HfGeO4 (P-4m2), at 8 GPa / GGA-PBE (remark: doubtful) / harmonic mean of the directional hole effective masses: 1.613 mₑ
tetragonal ReNCl4 (I4), under uniaxial strain of +2.4% in the [001] direction, other dimensions fixed / r²SCAN+rVV10 / elastic strain energy: 1.805 meV per atom / uniaxial stress (+ tensile, − compressive): 1.159 GPa
orthorhombic Sb3O7F (Cmmm), (010)-plane biaxial strain: +2% / GGA-PBEsol / theoretical band gap: 0.00 eV
AgCu2Sn (R3m) / r²SCAN / formation energy: 0.12 eV per atom
vacancy-ordered double perovskite Rb2SnCl6 (Fm-3m), uniaxial strain ε = +1.5% along [110] / AM05 / elastic strain energy: 0.268 meV per atom / uniaxial stress (+ tensile, − compressive): 0.189 GPa
trigonal MgCdPI (P3m1), (0001)-plane biaxial strain: -0.5% / HSE / theoretical band gap: 1.17 eV
WO2, nanosheet / HSE03 / theoretical minimum direct band gap: 2.534 eV
L11 CoPt (R-3m) / GGA-PBEsol / formation energy: -0.02 eV per atom [experiment: CoPt (P4/mmm): formation enthalpy -25 kJ/mol, or -0.13 eV/atom (thermochemical compilation)]
orthorhombic Mo3SnS8 (Pmm2), (010)-plane biaxial strain: +2.4% / PBE+D3(BJ) / unit-cell parameter a: 3.302 Å / lattice parameter b: 11.76 Å / c lattice constant: 5.933 Å / density ρ: 4.777 g/cm3 / average nearest-neighbor distance ⟨dNN⟩: 2.439 Å / shortest Mo–neighbor distance in the first coordination shell: 2.406 Å
HfS2, nanosheet, lattice fixed to that of PtS2 / HSE06@PBE / theoretical minimum direct band gap: 3.122 eV
monoclinic Pt2PdIrSi4 (Pm) / PET-OMat-S (machine-learned potential) / Voigt–Reuss–Hill shear modulus: 81.36 GPa / isotropic Young's modulus in the Voigt–Reuss–Hill (VRH) scheme: 211.7 GPa / Poisson's ratio (Voigt–Reuss–Hill average): 0.301 / longitudinal sound speed in the polycrystalline material: 5.080 km/s / isotropic aggregate VS: 2.710 km/s / θD from elastic constants: 365.4 K
hexagonal MgNb2 (P63/mmc) / PW91 / density of states within about 0.2 eV of the Fermi energy: 0.754 states/eV per atom
CoNiBr4, sheet / optB86b-vdW / net spin moment: 0.80 μB/atom
orthorhombic Fe5Ge2Si (Pbam) / GGA-PBE / maximum spin magnetic moment on a single atom: 1.910 μB
rhombohedral Si5Ge3Sn2 (R3m), uniaxial strain ε = -2.4% along [0001] / GGA-PBEsol / theoretical band gap: 0.00 eV
cubic Ti (Im-3m) / GGA-PBE / density of states within about 0.2 eV of the Fermi energy: 2.320 states/eV per atom / mean Fermi velocity ⟨vF⟩: 2.957 10⁵ m/s
orthorhombic TaCrN2 (Imm2) / r²SCAN / density ρ: 11.35 g/cm3 / average nearest-neighbor distance ⟨dNN⟩: 2.116 Å / unit-cell parameter a: 2.881 Å / lattice parameter b: 5.464 Å / c lattice constant: 4.851 Å / average distance from the Cr site to its 6 nearest neighbors: 2.135 Å
Mg5ZnS6 (C2/m), +2% uniaxial strain along [100], other dimensions held / r²SCAN / average nearest-neighbor distance ⟨dNN⟩: 2.584 Å / shortest S–neighbor distance in the first coordination shell: 2.570 Å / maximum first-shell S–neighbour separation r_max: 2.634 Å
monoclinic Sc7InN8 (C2/m), (010)-plane biaxial strain: -1% / GGA-PBE / maximum first-shell In–neighbour separation r_max: 2.322 Å / εzz (z normal to the (010) plane): 0.506 %
monoclinic Hf4AuCuAl6 (C2/m) / GGA-PBE (remark: doubtful: it includes the strain energy of another functional's geometry) / formation energy: -0.48 eV per atom
tetragonal CdIn2SiO6 (I4/m) / MACE-MPA-0 (machine-learned potential) (remark: without LO-TO splitting) / highest phonon wavenumber at q = 0 (without LO–TO splitting): 908 cm^-1
monoclinic Zr4Mo5Fe3 (C2/m) / GGA-PBE / formation energy: -0.13 eV per atom
orthorhombic Ga2TeSe (Fmmm), (001)-plane biaxial strain: -0.5% / GGA-PBE / maximum first-shell Ga–neighbour separation r_max: 3.419 Å / εzz (z normal to the (001) plane): 0.286 %
tetragonal Ga2S2Te (I4/mmm) / PBE+D3(BJ) / density of states within about 0.2 eV of the Fermi energy: 0.668 states/eV per atom